{"compound": "MoReTe4", "space_group": "P-6m2", "method": "rVV10", "density [g/cm³]": 8.171, "mean distance to the nearest neighbour [Å]": 2.753, "lattice constant a [Å]": 3.663, "lattice constant c [Å]": 13.86, "mean distance from the Te site to its 3 nearest neighbours [Å]": 2.753}
{"compound": "Al2 Ni1 Ta1", "space_group": "No. 119", "method": "PBE", "density of states at the Fermi level [states/eV per atom]": 0.741, "mean Fermi velocity [10⁵ m/s]": 3.359}
{"compound": "double perovskite Ba2CoMoO6", "method": "vdW-DF2", "density of states within about 0.2 eV of the Fermi level [states/eV per atom]": 0.501, "spin polarisation near the Fermi level [%]": -99.99, "largest spin moment on one atom [μB]": 2.585, "observed": "ordered moment 2 μB (for Co, 4 K, neutron diffraction)"}
{"compound": "Cd1 S2 Zn1", "space_group": "No. 156", "system": "+2% biaxial strain in the (0001) plane", "method": "LDA", "hole mass (harmonic mean over directions) [m_e]": 0.336}
{"compound": "LaCuOSe", "space_group": "P4/nmm", "system": "-1% biaxial strain in the (110) plane", "method": "PBEsol", "lattice constant a [Å]": 4.013, "lattice constant c [Å]": 8.556, "density [g/cm³]": 7.168, "mean distance to the nearest neighbour [Å]": 2.414, "shortest distance from Se to its first shell of neighbours [Å]": 2.476, "longest distance from Se to its first shell of neighbours [Å]": 2.476, "observed": "unstrained LaCuOSe (P4/nmm): a = 4.066, c = 8.812 Å"}
{"compound": "W2MoS5Se", "system": "sheet, +1% uniaxial strain along a shortest lattice vector, other dimensions held", "method": "HSE06@PBE", "remark": "doubtful", "ionization energy [eV]": 5.97}
{"compound": "rhombohedral Sb", "space_group": "No. 166", "system": "+0.75% uniaxial strain along [0001]", "method": "PBE", "remark": "without LO-TO splitting", "highest zone-center phonon frequency [cm-1]": 147, "observed": "unstrained Sb (rhombohedral beta-phase (grey arsenic type), R-3m): highest zone-centre phonon 149.2 cm⁻¹ (Raman spectroscopy)"}
{"compound": "SnWO5", "space_group": "Pmn21", "method": "PET-OMat-S (machine-learned potential)", "remark": "doubtful; without LO-TO splitting", "highest zone-center phonon frequency [cm-1]": 932}